## wurtzite gallium mononitride
TPSS results
remark: without LO-TO splitting
ω_max(Γ): 675 1/cm
expt.: highest zone-centre phonon 692 cm⁻¹ (300 K, inelastic x-ray scattering)

## cubic lanthanum aluminium oxide, biaxially strained by -1% in the (001) plane
revPBE+D3(BJ) results
remark: without LO-TO splitting
ω_max(Γ): 716 1/cm

## ordered Cd₀.₅Hg₀.₅Se [P3m1], -2.4% uniaxial deformation along [11̄00]
Stillinger-Weber (force field) results
remark: without LO-TO splitting
ω_max(Γ): 252 1/cm

## Ta1 W2 [Fmmm], biaxially strained by -0.75% in the (001) plane
EAM (force field) results
remark: without LO-TO splitting
ω_max(Γ): 200 1/cm

## wurtzite HgS [P63mc]
CHGNet 0.3.0+D3(BJ) (machine-learned potential) results
remark: without LO-TO splitting
ω_max(Γ): 269 1/cm
expt.: HgS (P3121): highest zone-centre phonon 342 cm⁻¹ (Raman and infrared spectroscopy)

## Co1 F6 Sn1 [Fm3̄m]
PET-OMat-S (machine-learned potential) results
remark: without LO-TO splitting
ω_max(Γ): 606 1/cm

## ordered K₀.₅Li₀.₅NbO₃ [R32]
DFT (PBEsol) results
remark: without LO-TO splitting
ω_max(Γ): 891 1/cm

## copper monoiodide (CuI), sheet
DFT-LDA results
remark: without LO-TO splitting
ω_max(Γ): 196 1/cm

## ordered Ge₀.₂₅Si₀.₇₅ [Pmn2₁], biaxially strained by -1.5% in the (001) plane
GFN1-xTB (tight binding) results
remark: without LO-TO splitting
ω_max(Γ): 453 1/cm
expt.: Ge0.25Si0.75 (diamond-type random alloy, Fd-3m): highest zone-centre phonon 502 cm⁻¹ (film, 300 K, Raman scattering)

## ordered InP₀.₈As₀.₂ [R3m]
DFT (PBE) results
remark: without LO-TO splitting
ω_max(Γ): 316 1/cm

## Ag1 Mo3 [Pm3̄n]
DFT-LDA results
remark: without LO-TO splitting
ω_max(Γ): 240 1/cm

## Cd6S2Se3Te [P3m1]
MACE-MPA-0 (machine-learned potential) results
remark: without LO-TO splitting
ω_max(Γ): 250 1/cm